Cr3CoTe8 (C2/m) by HSE12s → calculated band gap 0.00 eV
tantalum arsenide (No. 194), (10-10) surface plane, 17.3 Å thick layer by r2SCAN+SOC (remark: doubtful: it includes the strain energy of another functional's geometry) → surface formation energy 1.59 J/m²
CeHg (No. 221) by DFT-r2SCAN → cell volume per atom 27.6 Å3/atom; vs experiment: volume = 27.61 Å³/atom (diffraction)
Al2B6P2Sb5As (No. 8) by DFT-HSE06 (remark: doubtful: it includes the strain energy of another functional's geometry) → energy relative to the composition-weighted average of AlB3PAs3 and AlB3PSb3 in their Pm forms -25.45 meV/atom
Cu7Zn (No. 225), neutral Cu on the Zn site (Cu_Zn), cell size N_atoms = 32 by DFT-r2SCAN → mean density of states in a window of roughly ±0.4 eV centred on EF 0.282 states/eV per atom
RbBrF2 (No. 166) by rSCAN → calculated widest DOS gap near the Fermi level EF 3.353 eV, calculated HOMO-LUMO gap 3.353 eV
rhombohedral CrCl3 (R-3), sheet, 2 layers by DFT-r2SCAN → direction-averaged hole mass mh (harmonic mean) 2.588 m_0, max. atomic spin moment ms 2.957 μ_B
Sr2Rh4AgSb3 (No. 115), Au atom occupying a Rh lattice site (Au_Rh) (site 1 of 3), 1-in-16 replacement by PET-MAD-S 1.6 (machine-learned potential) → energy of substitution 0.69 eV
MgZnGa4O8 (No. 160), Al atom occupying a Ga lattice site (Al_Ga) (4-fold site), 1-in-16 replacement by DFT-HSE06 → calculated widest DOS gap near the Fermi level EF 4.130 eV, calculated HOMO-LUMO gap 4.130 eV; vs experiment: undoped Zn0.5Mg0.5Ga2O4 (alloy, spinel, Fd-3m): optical gap = 4.75 eV (single crystal, optical absorption)
Cs2CaMnF6 (No. 225) by DFT-HSE06 → calculated widest DOS gap near the Fermi level EF 5.950 eV, calculated HOMO-LUMO gap 5.950 eV, max. atomic spin moment ms 4.502 μ_B
CsSrBiBr6 (No. 149) by DFT-HSE06 (remark: doubtful) → direction-averaged hole mass mh (harmonic mean) 9.175 m_0
CrFe5Ni6 (No. 12), (100) surface plane, 6.1 Å thick layer by WC (remark: doubtful) → work function Φ 4.94 eV
FePt2 (P-62m) by DFT-HSE06 → calculated band gap 0.00 eV
Rh2ZnSn4 (R-3m), neutral Sn interstitial, 28-atom cell by optPBE-vdW → mean density of states in a window of roughly ±0.4 eV centred on EF 0.395 states/eV per atom
ZrCr6P4 (P-6m2) by SevenNet-l3i5 (machine-learned potential) → cell volume per atom 12.6 Å3/atom
KI2 (No. 12) by DD-r2SCANH → calculated band gap 3.90 eV
niobium monosulfide (No. 156), Zr atom occupying a Nb lattice site (Zr_Nb), 1-in-18 replacement by optB88-vdW → mean density of states in a window of roughly ±0.4 eV centred on EF 0.600 states/eV per atom
BaAu2Sn (No. 166), Zn atom occupying an Au lattice site (Zn_Au), 1-in-16 replacement by DFT-r2SCAN → energy of substitution 0.48 eV
D03 Fe3Ga (No. 225), Ge atom occupying a Fe lattice site (Ge_Fe) (next to 8 Fe), 4.17% Ge-doped by DFT-PBEsol → length of lattice vector a 5.673 Å, doped-site bond distance d_avg, averaged over the 8 nearest neighbours 2.423 Å, relative change in mean atomic volume 0.399 %
Y6As2SbBi3 (No. 2) by optB88-vdW → mean density of states in a window of roughly ±0.4 eV centred on EF 0.175 states/eV per atom
Y2Cu2Se (No. 187) by DFT-PBEsol → cell volume per atom 20.8 Å3/atom
Ba2AuCu3As4 (No. 21), Zn atom occupying an As lattice site (Zn_As) (site 1 of 3), 1-in-12 replacement by MACE-MPA-0 (machine-learned potential) → energy of substitution 0.42 eV
Ca2Pd6Sb3 (No. 189) by optB88-vdW (remark: doubtful: it includes the strain energy of another functional's geometry) → formation enthalpy -0.48 eV atom⁻¹
Y2ZnIn, thin (110)-oriented layer, ~10 Å thick, outermost In replaced by Al by DFT-PBEsol → mean distance to the closest neighbouring atom 3.066 Å, z_max − z_min of the atomic positions 7.689 Å, substituent–host NN distance in the slab 3.145 Å
W3MoGe2Si6 (No. 12) by optB88-vdW (remark: doubtful: it includes the strain energy of another functional's geometry) → formation enthalpy -0.11 eV atom⁻¹
K3ScCl6 (No. 148), Y atom occupying a Sc lattice site (Y_Sc), 1-in-4 replacement by r2SCANh → calculated widest DOS gap near the Fermi level EF 5.539 eV, calculated HOMO-LUMO gap 5.539 eV
NiCu6Ge (No. 38) by DFT-PBEsol → cell volume per atom 11.6 Å3/atom
Sc2Ni3Si (No. 194), (10-10) surface plane, 8.6 Å thick layer by DFT-r2SCAN → work function Φ 3.66 eV
PtPd6Ag2 (No. 12) by EAM (force field) → min. optical phonon freq. at Γ (imag. as negative) 71.59 cm-1
AgCdInSe3 (No. 8), Al atom occupying a Cd lattice site (Al_Cd), 1-in-6 replacement by DFT-r2SCAN (remark: doubtful) → energy of substitution 0.03 eV
MnIr5 (No. 65), (010) surface plane, 22.7 Å thick layer by DFT-HSE06 (remark: doubtful: it includes the strain energy of another functional's geometry) → surface formation energy 3.25 J/m²
YbPdCu4 (F-43m), Ca substituting for Yb, 1 in 4 by r2SCAN+SOC → energy of substitution 0.64 eV